Computed values

BeTe (F-43m), shear strain of +4.5% between the [110] and [001] directions by DFT (PBEsol) => static dielectric constant 9
BeMg$_{3}$Te$_{2}$S$_{2}$ (Cm) by DFT (PBEsol) => static dielectric constant 10
CdSc$_{2}$S$_{4}$ (P-42m) by DFT (PBEsol) => static dielectric constant 9
KCdClBr2 (P21/m) by DFT (PBEsol) => static dielectric constant 9
In$_{5}$AlP$_{6}$ (Pmm2) by DFT (PBEsol) (remark: doubtful) => static dielectric constant 13
CsHF (C2/m), 1.5 GPa by SOGGA => static dielectric constant 6
Be3HgTe4 (P-43m), +3% biaxial strain in the (110) plane, other dimensions held by DFT (PBEsol) (remark: doubtful) => static dielectric constant 12
SrCa$_{2}$As$_{2}$ (P-3m1) by DFT (PBEsol) => static dielectric constant 15
Na$_{3}$TeF (Pm-3m) by DFT (LDA) => static dielectric constant 10
Al$_{4}$NP$_{2}$As (Pmm2), ε_[001] = -0.5%, uniaxial by DFT (PBEsol) (remark: doubtful) => static dielectric constant 13
Zn$_{3}$Se$_{2}$Te (Imm2), -3% (001) biaxial strain by DFT (PBEsol) (remark: doubtful) => static dielectric constant 11
K4Be4AsP3 (Imm2) by DFT (PBEsol) (remark: doubtful) => static dielectric constant 10
CdMg4S4Se (I-4m2) by DFT (PBEsol) => static dielectric constant 7
BaSr$_{2}$CaO$_{4}$ (Cmmm) by DFT (PBEsol) => static dielectric constant 25
Cs$_{2}$SiS$_{3}$ (C2/m), ε_[010] = -1.5%, uniaxial by DFT (r2SCAN) => static dielectric constant 7
Li$_{3}$TaSe$_{2}$Te$_{2}$ (Cmm2), ε_[010] = -0.75%, uniaxial by DFT (r2SCAN) => static dielectric constant 4
BeSe$_{2}$ (Pa-3) by DFT (r2SCAN) (remark: doubtful) => static dielectric constant 29
Sn2BO3Br (P321) by DFT (PBEsol) => static dielectric constant 16
CsScS2 (C2/c) by DFT (PBEsol) => static dielectric constant 8
CsI$_{2}$ (C2/m), -2% (100) biaxial strain by DFT (r2SCAN) => static dielectric constant 11
wolframite-type InVO$_{4}$, -3% (001) biaxial strain by DFT (PBEsol) => static dielectric constant 41
Na2SnGeCl6 (R3) by DFT (r2SCAN) => static dielectric constant 5
ordered Cs$_{0.5}$Na$_{0.5}$H (R3m) by PBEsol+D4 => static dielectric constant 11
GaS (Pnnm), ε_[100] = -1%, uniaxial by DFT (PBEsol) => static dielectric constant 11; vs measured: unstrained GaS (P63/mmc): static permittivity = 8.63 (average over crystal directions)
chalcopyrite CuAlSe$_{2}$ by DFT (PBEsol) (remark: doubtful) => static dielectric constant 10; vs measured: static permittivity = 8.28 (in the basal plane, polarised infrared reflectivity)
HfZrRh2Sb2 (R3m) by DFT (PBEsol) => static dielectric constant 22
LiCd$_{2}$GaS$_{4}$ (I-42m) by DFT (PBEsol) => static dielectric constant 9
MgCd$_{2}$S$_{3}$ (Cmc2$_{1}$) by r2SCAN+D3(BJ) => static dielectric constant 8
CsIrTe$_{2}$ (R-3m), ε_[0001] = +1.5%, uniaxial by DFT (r2SCAN) => static dielectric constant 13
BeZn$_{5}$SSe$_{5}$ (Pm), 1 GPa by DFT (PBEsol) => static dielectric constant 10
K2HfH6 (P-62m), +0.5% biaxial strain in the (0001) plane by DFT (PBEsol) => static dielectric constant 7
BaMgO$_{2}$ (P4/nmm) by DFT (PBEsol) => static dielectric constant 22